According to r2SCAN+D3(BJ), C6H5ClN2O2 [Pc] (at 1 GPa) has a cell volume per atom of 9.8 A^3/atom. Measurements on C6H5ClN2O2 (Pc) at ambient pressure find a volume of 11.31 Å³/atom (293 K, diffraction).